Calculated properties

Q: What does hybrid DFT (HSE06) give for sinoite (N₂OSi₂) (uniaxially strained by +2% along [100])?
A: The calculated band gap is 6.26 eV.

Task: estimate the DFT (LDA) result for alpha-NaS in P6̄2m, No. 189 (pressure: 1 GPa).
Answer: calculated band gap 0.51 eV

Task: estimate the HSE06@PBE result for BrH phase III.
Answer: calculated band gap 5.87 eV

Q: What does DFT-PBEsol give for rhombohedral YOF in R-3m?
A: The calculated band gap is 4.94 eV.
When it is measured, the band gap is 7.2 eV (powder).

Task: estimate the HSE06@PBE result for orthorhombic Ge₅Si₄Sn in Imm2, No. 44.
Answer: calculated band gap 0.77 eV

Q: What does PW91 give for rhombohedral CMoN₄Ti₄ in R3m, No. 160?
A: The calculated band gap is 0.00 eV.

Q: What does DFT (r2SCAN) give for orthorhombic K₂NbO₆Ta in Pmm2, No. 25 (remark: doubtful: the cell's symmetry or starting geometry may have kept it from a lower structure)?
A: The calculated band gap is 2.19 eV.
When KTa0.5Nb0.5O3 (alloy) is measured, the band gap is 3.6 eV.

Task: estimate the r²SCAN0 result for tetragonal HfN₄Si₂ in I4̄2d, No. 122.
Answer: calculated band gap 5.22 eV

Task: estimate the HSE06@PBE result for orthorhombic GeO₂SiSr₆ in Pmma, No. 51 (Pmma-type order, 33% pairs of dissimilar atoms).
Answer: calculated band gap 0.78 eV

Q: What does hybrid DFT (HSE06) give for cubic Ba₂O₆PbTi in Fm3̄m, No. 225 (under biaxial strain of -3.6% in the (001) plane)?
A: The calculated band gap is 3.43 eV.

Q: What does DFT-PBEsol give for orthorhombic O₈PbSi₂Sn in Pmmm, No. 47 (in the SnGeSi₂O₈ lattice)?
A: The calculated band gap is 2.00 eV.

Q: What does DFT-PBEsol give for trigonal O₂SeY₂ in P3̄m1, No. 164 (uniaxially strained by -1% along [0001])?
A: The calculated band gap is 2.09 eV.

Task: estimate the mBJ result for ilmenite CdTiO3 in R-3.
Answer: calculated band gap 4.17 eV
Experiment gives CdTiO3 (R-3) a band gap of 3.98 eV (film, 125.07 nm, UV-Vis transmission).

Q: What does GW (G₀W₀@PBE) give for tetragonal BaCl₄Sr in P4/mmm, No. 123?
A: The calculated band gap is 7.53 eV.

Q: What does PBE0@PBE give for BiSbSTe2 in R3m?
A: The calculated band gap is 1.13 eV.

Q: What does DFT (r2SCAN) give for tetragonal Al₂LaO₆Y in I4̄2m, No. 121 (pressure: 12 GPa)?
A: The calculated band gap is 4.25 eV.